Crystal, Space group, System, Method, Calculated band gap [eV], experimental value
Zn3SeTe2, I-4m2, -, PBEsol+D3, 1.14, -
HgCdSe2, P3m1, on the lattice of HgZnSe2, HSE06, 0.69, -
GaIn2NaF6, Fm-3m, -, optB88-vdW, 3.28, -
ZrNbCO, P4/mmm, on the lattice of ZrNbCN, PBEsol+DMFT, 0.00, -
BiY4P2Se, P2/m, -, HSE06, 0.00, -
Cu3Ni2Sr, P6/mmm, -, BLYP, 0.00, -
AgNa2Sb, Cmcm, -, r²SCAN, 0.89, -
titanium orthosilicate, I-4m2, -, r²SCAN, 4.56, -
GaMg2PN4, Pmn2_1, "(001) biaxial strain, ε∥ = +1.6%, ε⊥ = 0", M05, 4.98, -
ilmenite-type MgGeO3, R-3, -2% uniaxial strain along [0001], WC, 3.46, "unstrained MgGeO3 (Pbca): optical gap = 5.68 eV (polycrystal, 295 K, diffuse reflectance)"
AuGeAs2, C2/m, pressure: 5 GPa, HSE06, 0.00, -
Ru2MoNb3, Cmmm, -, PBEsol, 0.00, -